Computed values

| crystal | symmetry | system | functional | remark | result | lab value |
|---|---|---|---|---|---|---|
| tetragonal VAl2 | I4/mmm | - | r2SCAN meta-GGA | not the ground state | calculated density 3.969 g/cc; average nearest-neighbour interatomic distance 2.631 Å; lattice parameter along the a axis 3.061 Å; c 9.371 Å; average nearest-neighbor distance at the 10-coordinate Al site 2.757 Å | - |
| Ti3Ni4Ge2Si2 | Immm | +2% biaxial strain in the (001) plane, other dimensions held | SevenNet-0 (machine-learned potential) | - | elastic strain energy 11.23 meV per atom; mean biaxial stress (tension positive) 6.476 GPa | - |
| rhombohedral CdScPS | R3m | in the unit cell of CdInPS | HSE06 hybrid DFT | - | calculated minimum direct band gap 3.086 eV; Voigt–Reuss–Hill shear modulus 14.68 GPa; Hill Young's modulus EH 40.89 GPa; elastic stiffness coefficient c11 84.48 GPa; elastic stiffness coefficient c12 51.48 GPa; elastic stiffness coefficient c13 49.84 GPa | - |
| monoclinic Rb2Ge3Te5 | C2/m | - | HSE06 hybrid DFT | - | calculated minimum direct band gap 0.408 eV | - |
| tetragonal gallium antimonide | I-4m2 | - | DFT (PBEsol) | - | calculated density 6.966 g/cc; average nearest-neighbour interatomic distance 2.827 Å; lattice parameter along the a axis 5.440 Å; c 3.085 Å; closest interatomic contact involving gallium 2.827 Å | GaSb (F-43m): density = 5.62 g/cm³ (298 K) |
| cubic TiNiPb | F-43m | in the unit cell of TiPtPb | r2SCAN meta-GGA | - | net magnetization 0.00 μ_B/atom | - |
| In3Ga3Al4P6As4 | Cm | - | DFT (PBEsol) | - | mean atomic volume 22.7 Å³/atom | - |
| orthorhombic ZrTiSi | Pnma | - | vdW-DF-cx | - | density of states N(E) averaged over approximately EF ± 0.4 eV 0.978 states/eV per atom | - |
| monoclinic Ag2SiTe3 | Cm | sheared by +6.75% between the [100] and [010] axes | r2SCAN meta-GGA | - | density of states N(E) averaged over approximately EF ± 0.4 eV 0.356 states/eV per atom; elastic strain energy 2.112 meV per atom; shearing stress 0.326 GPa | - |
| hexagonal CsTiI3 | P6_3/mmc | (10-10)-plane biaxial strain: +2% | DFT (PBEsol) | - | mean atomic volume 37.5 Å³/atom | - |
| orthorhombic UPt2 | Cmcm | - | rVV10 | - | density of states N(E) averaged over approximately EF ± 0.2 eV 1.913 states/eV per atom; DOS spin polarization near EF 59.48 %; maximum local spin moment 1.192 Bohr magnetons | - |
| arsenopyrite-type iridium pernitride | - | -1% uniaxial deformation along [010] | HSE06 hybrid DFT | - | longest Ir–X distance (X = first-shell neighbor) 2.091 Å; avg. transverse strain εT 0.132 % | - |
| trigonal Ti3VAl2N2 | P-3m1 | ordered P-3m1 structure with 17% unlike-atom pairs | PBEsol+DMFT | - | highest long-lived on-site d-electron moment in the paramagnetic (PM) phase 0.326 Bohr magnetons; maximum short-time (τ = 0) d-shell moment 1.868 Bohr magnetons; effective mass enhancement 1.253 | - |
| Ag2HfSe3 | C2/m | - | PET-OMat-S (machine-learned potential) | - | Voigt–Reuss–Hill shear modulus 10.58 GPa; Hill Young's modulus EH 28.52 GPa; Voigt-Reuss-Hill Poisson ratio ν_VRH 0.347; vL (polycrystal) 2.526 km/s; polycrystalline shear wave velocity 1.222 km/s; Debye temperature from elastic constants 140.5 K | - |
| tetragonal LaFe2AlO6 | P4/mmm | - | HSEsol | - | maximum local spin moment 4.029 Bohr magnetons | - |
| hexagonal ZrCo6P4 | P-6m2 | - | r2SCAN meta-GGA | - | density of states N(E) averaged over approximately EF ± 0.4 eV 0.646 states/eV per atom | - |
| rhombohedral BaPd4O8 | R-3m | - | r2SCAN meta-GGA | - | mean atomic volume 16.1 Å³/atom | - |
| tetragonal Pt4Pd5 | I4/mmm | - | DFT (PBEsol) | - | mean atomic volume 14.9 Å³/atom | - |
| rhombohedral ordered SnS1.5Se0.25Te0.25 | R3m | sheared by +1.8% between the [11-20] and [0001] axes | HSE06 hybrid DFT | - | calculated minimum direct band gap 1.038 eV; elastic strain energy 0.650 meV per atom; shearing stress 0.450 GPa | - |
| orthorhombic C2Cl4N3P | Cmcm | 8 GPa | rVV10 | - | mean atomic volume 15.2 Å³/atom | - |
| tetragonal Rh2Al3 | I4/mmm | - | r2SCAN meta-GGA | - | E_form -0.94 eV atom⁻¹ | - |
| rhombohedral In3GaBAs5 | R3m | - | PET-OMat-S (machine-learned potential) | - | lowest ω_opt(Γ) (< 0 if imaginary) 34.14 cm⁻¹ | - |
| cubic Mg2Ni | Fm-3m | - | PET-OMat-S (machine-learned potential) | - | E_form 0.05 eV atom⁻¹ | Mg2Ni (P6222): formation enthalpy = -36.3 kJ/mol (calorimetry) |
| orthorhombic POI3 | Pmn2_1 | +1.5% [001] uniaxial strain, lateral dimensions fixed | HSE06+D3 | doubtful: the differences between the cells may be largely numerical noise or rounding | calculated energy band gap 3.20 eV | - |